[PET-OMat-S (machine-learned potential)] ZnNiO2 (space group Pmmm, #47): volume = 10 Å³ per atom
[DFT-PBEsol] BiTlF6 (space group R-3, #148) (remark: doubtful: it relaxed to a cell whose proportions differ from the given one's by over 8%): volume = 18 Å³ per atom
[DFT-r2SCAN] Ba3Ti2O7 (space group Imm2): volume = 14 Å³ per atom
[DFT-r2SCAN] W2Ru5Ni (space group Amm2, #38): volume = 14 Å³ per atom
[r2SCAN+D3(BJ)] ordered Hf0.75Zr0.25Se2 (space group R-3m, #166): volume = 26 Å³ per atom
[DFT-HSE06] Ga3Al3Sb2PAs3 (space group Cm), -1.5% uniaxial strain along [100]: volume = 24 Å³ per atom
[MEAM (force field)] Pt7Ni5 (space group Pmm2, #25), +2% (010) biaxial strain: volume = 14 Å³ per atom
[DFT-r2SCAN] Ti2Al3 (space group I4/mmm): volume = 16 Å³ per atom
[MACE-MPA-0 (machine-learned potential)] W2N (space group P-31m, #162): volume = 13 Å³ per atom
[r2SCAN+D3(BJ)] HfSe3 (space group Cmcm, #63): volume = 24 Å³ per atom
[MACE-MPA-0 (machine-learned potential)] scheelite-type CaWO4, -3% axial strain in the [001] direction: volume = 13 Å³ per atom [observed: unstrained CaWO4 (I41/a): volume = 13.03 Å³/atom (diffraction)]
[DFT-r2SCAN] TaNbCo2Al4 (space group P-4m2, #115): volume = 15 Å³ per atom
[MACE-MPA-0 (machine-learned potential)] YbBr2 (space group Pnnm, #58) (remark: doubtful): volume = 34 Å³ per atom [observed: volume = 33.46 Å³/atom (diffraction)]
[DFT (LDA)] Zr3Pt4Sb4 (space group I-42m): volume = 23 Å³ per atom
[DFT-PBEsol] Li2SnTe3 (space group Cm, #8), Imm2 configuration: volume = 32 Å³ per atom
[WC] cubic inverse perovskite Ca3GeO, under an applied pressure of 1 GPa: volume = 20 Å³ per atom [observed: Ca3GeO (Pm-3m) at ambient pressure: volume = 21.14 Å³/atom (diffraction)]